Computed values

At the PET-MAD-S 1.6 (machine-learned potential) level, Ga$_2$NP in No. 156 (uniaxially strained by -1.2% along [0001]) shows a mean atomic volume of 15 A^3/atom.

At the LDA level, 8H-ZnS shows a mean atomic volume of 19 A^3/atom. Experimentally, ZnS (P63mc) has a volume of 19.71 Å³/atom (8-layer polytype, diffraction).

According to GGA-PBEsol, BaNiSe2 in R-3m (-1% biaxial strain in the (0001) plane) has a mean atomic volume of 23 A^3/atom.

According to r2SCAN+rVV10, PbO in No. 64 (remark: doubtful) has a mean atomic volume of 18 A^3/atom. Experiment gives PbO (P4/nmm) a volume of 19.83 Å³/atom (295 K, diffraction).

At the PET-OMat-S (machine-learned potential) level, ZrTiAs$_2$ in No. 187 (ordered P$\bar{6}$m2 structure with 9% unlike-atom pairs) shows a mean atomic volume of 19 A^3/atom.

According to GGA-PBEsol, HfWN$_2$ in No. 174 (+1.5% (0001) biaxial strain) has a mean atomic volume of 12 A^3/atom.

According to GGA-PBE, Cs3Sb2I9 in P-3m1 (+1.6% biaxial strain in the (0001) plane) has a mean atomic volume of 50 A^3/atom. In the lab, unstrained Cs3Sb2I9 (P-3m1) shows a volume of 46.04 Å³/atom (diffraction).

According to GGA-PBEsol, Na$_2$ZnPbO$_4$ in No. 20 has a mean atomic volume of 16 A^3/atom.

At the PET-OMat-S (machine-learned potential) level, ScMn6Sn4Ge2 in P6/mmm shows a mean atomic volume of 16 A^3/atom.

At the GGA-PBEsol level, ZrNiSi2 in Pmc21 (+1% biaxial strain in the (100) plane) shows a mean atomic volume of 15 A^3/atom.

At the GGA-PBE level, CsTlBrF$_2$ in No. 44 shows a mean atomic volume of 29 A^3/atom.

According to GGA-PBEsol, Si2N2O in Cmc21 has a mean atomic volume of 12 A^3/atom. Experimentally, it has a volume of 11.82 Å³/atom (diffraction).